Calculated properties

We ran revM06 on MgHg5S2Te4 (P3m1) (at 6 GPa) and found that its calculated smallest direct gap is 1.234 eV. We ran GW (G0W0 from HSE06) on In3Ga2P2Sb3 (C2) (+1.6% biaxial strain in the (010) plane) and found that its calculated smallest direct gap is 0.822 eV. When FrHO (Cmc21) is calculated with DD-r2SCANH, the calculated smallest direct gap is 6.395 eV. When hexagonal lithium peroxide (P63/mmc) is calculated with DFT-HSE06, the calculated smallest direct gap is 4.333 eV. In the lab, it shows an optical gap of 3.0 eV (powder, 295 K, UV/Vis diffuse reflectance). We ran PBE0 on CsLaSe2O8 (P-3m1) (keeping the CsLaS2O8 lattice) and found that its calculated smallest direct gap is 7.069 eV. When InAlPAs (Pmm2) (-1.2% biaxial strain in the (010) plane) is calculated with DFT (LDA), the calculated smallest direct gap is 1.085 eV. When GeSe2O6 (P21/c) (under biaxial strain of -0.5% in the (100) plane) is calculated with DFT-r2SCAN, the calculated smallest direct gap is 4.818 eV. Experiment gives unstrained GeSe2O6 (P21/c) a band gap of 5.27 eV (powder, optical diffuse reflectance). We ran TPSS on BaSn2Te3 (P-3m1) and found that its calculated smallest direct gap is 0.830 eV. When gamma-Ca2SiO4 (Pnma) is calculated with rev-vdW-DF2, the calculated smallest direct gap is 4.289 eV. We ran evGW0@r2SCAN on Sn3SeS5 (P3m1) (+0.75% biaxial strain in the (0001) plane) and found that its calculated smallest direct gap is 2.332 eV. We ran DSH+SOC on Pb2Cd2S3Se (R-3m) (+1.2% [1-100]/[0001] shear strain) and found that its calculated smallest direct gap is 1.069 eV. We ran DFT-r2SCAN on GaAlN2 (P3m1) (under biaxial strain of -2.4% in the (10-10) plane) and found that its calculated smallest direct gap is 3.539 eV. We ran OFR2 on ScIn2AlN4 (R-3m) (+3.6% biaxial strain in the (0001) plane) and found that its calculated smallest direct gap is 1.556 eV. We ran PBE0 on Ru3As7P5 (P1) ([010] axis strained uniaxially by +1%) and found that its calculated smallest direct gap is 2.384 eV. When Rb2MgZnSTe2 (Cm) is calculated with DSH+SOC, the calculated smallest direct gap is 3.619 eV. We ran vdW-DF3-opt1 on stannite-type silver zinc tin sulfide (under biaxial strain of +1% in the (110) plane, other dimensions fixed) (remark: doubtful: the gap is so narrow that the bands may be crossed or inverted) and found that its calculated smallest direct gap is 0.052 eV. When Ba3SrTaNbS9 (P3m1) is calculated with WC, the calculated smallest direct gap is 0.526 eV. When Ra2MgCaSe4 (P2/m) is calculated with DFT-HSE06, the calculated smallest direct gap is 2.593 eV. We ran r2SCAN+SOC on Si2GeSn (Cm) (-1.5% strain along [010], no Poisson relaxation) (remark: doubtful: the gap is so narrow that the bands may be crossed or inverted) and found that its calculated smallest direct gap is 0.393 eV. When InGa3P2Sb2 (P-4m2) (under biaxial strain of -1% in the (001) plane) is calculated with r2SCAN+D3(BJ), the calculated smallest direct gap is 0.437 eV. We ran DFT-HSE06 on Ba2SrCaSe4 (P2/m) (on the lattice of Ba2SrCaTe4) and found that its calculated smallest direct gap is 3.027 eV. When Cd2Hg3Te5 (R3m) (under biaxial strain of -3% in the (0001) plane, other dimensions fixed) is calculated with DFT-r2SCAN (remark: doubtful: the gap is so narrow that the bands may be crossed or inverted), the calculated smallest direct gap is 0.134 eV. When Sc2AsPO6 (R3m) is calculated with DFT-HSE06, the calculated smallest direct gap is 5.026 eV. We ran DFT (LDA) on Ca4Nb2O9 (P63/m) and found that its calculated smallest direct gap is 4.106 eV. We ran DD-RSH-CAM on SrAl4S7 (C2/c) ([010] axis strained uniaxially by +2%) and found that its calculated smallest direct gap is 4.708 eV. We ran DFT-PBEsol on K2BaSrI6 (R3) (under biaxial strain of -0.5% in the (0001) plane) and found that its calculated smallest direct gap is 4.095 eV. We ran HSE06+D3(BJ) on AcF2I (P-3m1) ([1-100] axis strained uniaxially by -0.8%) and found that its calculated smallest direct gap is 5.308 eV, its energy relative to the unstrained cell is 0.418 meV/atom and its uniaxial stress, positive in tension is -0.724 GPa. When Li2TlPO4 (I-42m) ([100] axis strained uniaxially by -0.5%) is calculated with DFT-PBEsol, the calculated smallest direct gap is 3.349 eV. We ran HSE06+D3(BJ) on ScHBr2 (P63/mmc) and found that its calculated smallest direct gap is 3.716 eV. We ran evGW0@r2SCAN on Ag2Ga2SeSTe2 (C2) (+1% biaxial strain in the (001) plane) and found that its calculated smallest direct gap is 1.374 eV. When K5AuO2S (P4/mmm) is calculated with DFT-PBEsol, the calculated smallest direct gap is 1.671 eV. We ran DFT-HSE06 on Ag2Ga2STe3 (C2) (at 3 GPa) and found that its calculated smallest direct gap is 1.567 eV.